* ReSbSiO8 (C2221, orthorhombic): r2SCAN+rVV10 mean atomic volume 16.1 Å³ per atom
* Ir2B (Pnnm, orthorhombic): r²SCAN mean atomic volume 12.4 Å³ per atom
* CsY3Ga2Te4 (P2/m): r2SCAN+rVV10 mean atomic volume 36.0 Å³ per atom
* Mg2W3N5 (P-6m2): r²SCAN mean atomic volume 9.8 Å³ per atom
* Hf2Ta5Ge2C6 (R-3m, rhombohedral): r2SCAN+rVV10 mean atomic volume 12.8 Å³ per atom
* Hg2Cd (R3m, rhombohedral): vdW-DF-cx mean atomic volume 22.9 Å³ per atom
* Ta3Co6Ga2Al (Immm, orthorhombic): r²SCAN mean atomic volume 12.9 Å³ per atom
* Pb2TeI2 (R-3m, rhombohedral): HSE06+D3 mean atomic volume 37.2 Å³ per atom
* Ti11MoSn6 (P-31m, trigonal): r²SCAN mean atomic volume 18.1 Å³ per atom
* NiTi2O6 (P42/mnm, tetragonal): r²SCAN mean atomic volume 9.8 Å³ per atom
* Ni2GeTe (P3m1, trigonal): r²SCAN mean atomic volume 17.4 Å³ per atom
* RbGa2Ge (I4/mmm, tetragonal): r2SCAN+rVV10 mean atomic volume 32.4 Å³ per atom
* Rb(HNO3)6(NO3) (R3), no spin: r2SCAN+rVV10 mean atomic volume 11.8 Å³ per atom
* Ga5As3S3 (Pmm2): r2SCAN+rVV10 mean atomic volume 22.5 Å³ per atom
* In8Ga3N11 (Cmc21, orthorhombic): r²SCAN mean atomic volume 14.3 Å³ per atom
* Sc6Ti21C26 (Fm-3m, cubic): PBEsol mean atomic volume 10.5 Å³ per atom
* PtSn2Se2 (Pca21): r2SCAN+rVV10 mean atomic volume 25.0 Å³ per atom
* Sc3V7C8 (R-3m): r²SCAN mean atomic volume 10.7 Å³ per atom
* HfZr2CTe (Pnma, orthorhombic): r²SCAN mean atomic volume 19.6 Å³ per atom
* Ga4AlN5 (P-4m2, tetragonal): r2SCAN+rVV10 mean atomic volume 11.1 Å³ per atom
* BiRh2Te3 (Pc): r²SCAN mean atomic volume 24.3 Å³ per atom
* monoclinic In2Ge2O7: r²SCAN mean atomic volume 13.0 Å³ per atom; vs measured: volume = 12.73 Å³/atom (300 K, diffraction)
* Dy2O3 (P-3m1, trigonal): r²SCAN mean atomic volume 13.4 Å³ per atom; vs measured: Dy2O3 (Ia-3): volume = 15.01 Å³/atom (diffraction)
* Nb2C (P-3m1, trigonal): r²SCAN mean atomic volume 14.1 Å³ per atom